Simulation summary

With PBEsol, we obtain for WMoC₂ in P-6m2 an e-ph resistivity at 300 K (I ∥ ab) of 8.591 micro-ohm cm, a phonon contribution to the c-axis resistivity at 300 K of 9.888 micro-ohm cm, an electron-phonon mass enhancement parameter λ of 0.162 and an electron mean free path λ (300 K) of 23.87 nm.
Calculations on TaSi2C3 in P3m1 with PBEsol (remark: doubtful) yield an e-ph resistivity at 300 K (I ∥ ab) of 178.2 micro-ohm cm, a phonon contribution to the c-axis resistivity at 300 K of 116.7 micro-ohm cm, an electron-phonon mass enhancement parameter λ of 0.975 and an electron mean free path λ (300 K) of 1.360 nm.
Experimentally, unstrained LaS (Fm-3m) has a resistivity of 25 μΩ cm (295 K). Experimentally, unstrained LaS (NaCl type, Fm-3m) has a resistivity of 30 μΩ cm. Calculations on rock-salt LaS in Fm-3m ((001)-plane biaxial strain: +1%) with r²SCAN yield an e-ph resistivity at 300 K (I ∥ ab) of 19.34 micro-ohm cm, a phonon contribution to the c-axis resistivity at 300 K of 17.68 micro-ohm cm, an electron-phonon mass enhancement parameter λ of 0.441 and an electron mean free path λ (300 K) of 6.411 nm.
Calculations on D022 NbAl3 in I4/mmm (at 10 GPa) with r²SCAN (remark: doubtful) yield an e-ph resistivity at 300 K (I ∥ ab) of 16.42 micro-ohm cm, a phonon contribution to the c-axis resistivity at 300 K of 15.12 micro-ohm cm, an electron-phonon mass enhancement parameter λ of 0.048 and an electron mean free path λ (300 K) of 64.48 nm.